First-principles data

PET-OMat-S (machine-learned potential) gives Pt2CuIn (Pmmm) (remark: without LO-TO splitting) a highest zone-center phonon of 180 cm-1. r2SCAN-L gives MgCd3SeTe3 (Cm) an electron effective mass of 0.12 m_e. r2SCAN+D3(BJ) predicts that Zr2SnPtTe8 (P3m1) (remark: without LO-TO splitting) has a highest zone-center phonon of 221 cm-1. MACE-MPA-0 (machine-learned potential) predicts that V8Ir (I4/mmm) has a bulk modulus of 212 GPa. r2SCAN gives In3PAsSb (C2221) (remark: without LO-TO splitting) a highest zone-center phonon of 311 cm-1. r2SCAN+D3(BJ) predicts that YOs (P63/mmc) has a density of states within about 0.2 eV of the Fermi level of 0.361 states/eV per atom and a mean Fermi velocity of 7.684 10⁵ m/s. optPBE-vdW predicts that Cu2HgSnTeSe3 (Cm) has a volume of 27 Å³/atom. PBEsol predicts that Na2Li2Ca4SbAsP2 (Pm) has a volume of 26 Å³/atom. PBEsol predicts that Mg2SeTe (P4/mmm) has a volume of 23 Å³/atom. PBEsol gives SnGe3S2Se2 (R3m) (-1% equibiaxial strain in (0001)) a lattice constant a of 3.865 Å, a lattice constant c of 39.89 Å, a density of 5.393 g/cm³, a mean distance to the nearest neighbour of 2.648 Å, a shortest distance from Se to its first shell of neighbours of 2.653 Å and a longest distance from Se to its first shell of neighbours of 2.922 Å. LDA gives Pb4SnTe5 (R-3m) a volume of 32 Å³/atom. CHGNet 0.3.0 (machine-learned potential) gives FePtO3 (R-3) (remark: not the ground state; without LO-TO splitting) a highest zone-center phonon of 711 cm-1. r2SCAN gives HfAuAl (P63/mmc) a volume of 18 Å³/atom. SCAN predicts that WTi5C4Si2 (P3m1) (remark: doubtful: it includes the strain energy of another functional's geometry) has a formation energy of -0.8 eV/atom. PBEsol predicts that Hg5S4Se (Cm) has a formation energy of -0.2 eV/atom. HSE06 gives aluminium diboride (AlB2) (P6/mmm) (uniaxially strained by +1% along [0001], zero transverse strain) a calculated band gap of 0.0 eV. r2SCAN predicts that Mg3Y3AgSi2 (P-62m) has a formation energy of -0.6 eV/atom. PET-MAD-S 1.6+D3(BJ) (machine-learned potential) gives GaBP2 (R3m) an elastic constant C44 of 75.78 GPa, a Poisson's ratio (Hill average) of 0.211, a Vickers hardness (empirical estimate) of 12.40 GPa, a longitudinal speed of sound in a polycrystal of 7.671 km/s, a transverse speed of sound in a polycrystal of 4.641 km/s and an elastic Debye temperature of 612.4 K. PBEsol predicts that TiMo2Ru (I4/mmm) has a resistivity at 300 K of 19 μΩ cm. PBEsol predicts that Pb3S2Se (I4/mmm) has a bulk modulus of 58 GPa. r2SCAN gives SrRuIrO6 (P312) (remark: doubtful) a calculated band gap of 0.3 eV. HSE12s predicts that ScZr4Sn (Cmmm) has a calculated band gap of 0.0 eV. Measurements on BiPO4 (P21/c) find an optical gap of 3.8 eV (from a Tauc plot for an indirect gap, at an unstated temperature, by diffuse reflectance, on a powder). PBEsol predicts that bismuth(III) phosphate (BiPO4) (Cmcm) (P = 2 GPa) has a calculated band gap of 3.8 eV. LDA gives Na2YBiTe4 (P2/m) (+1% biaxial strain in the (100) plane) a calculated band gap of 1.2 eV. HISS predicts that CaCo2SiGa (I4mm) (at the lattice parameters of CaCo2SiSb) has a density of states within about 0.2 eV of the Fermi level of 0.280 states/eV per atom. r2SCAN gives CdSnF6 (P312) (at the lattice parameters of MgSnF6) a calculated smallest direct gap of 5.156 eV. rev-vdW-DF2 gives Ga3BN2P2 (P-4m2) a bulk modulus of 135 GPa. PBEsol predicts that La3CoSn (Pm-3m) (-1.6% biaxial strain in the (111) plane) has a volume of 28 Å³/atom. N12 predicts that SrCa5O6 (C2/m) (-1.5% biaxial strain in the (001) plane) has an energy relative to the unstrained cell of 5.278 meV/atom and a mean in-plane stress, positive in tension of -3.735 GPa. Experimentally, unstrained Li3N (P6/mmm) has a band gap of 2.2 eV (300 K). HSE06 predicts that trilithium nitride (Li3N) (Pm-3m) (uniaxially strained by +3% along [001], zero transverse strain) has a calculated band gap of 1.6 eV. r2SCAN-L gives Mg4AgPt3Sb4 (P-43m) (remark: doubtful) a density of states within about 0.4 eV of the Fermi level of 0.318 states/eV per atom and an energy of mixing from MgPtSb and MgAgSb in the F-43m structure of -10.57 meV/atom. vdW-DF3-opt1 gives ScBiOS2 (Ima2) (remark: doubtful) an electron effective mass of 0.24 m_e.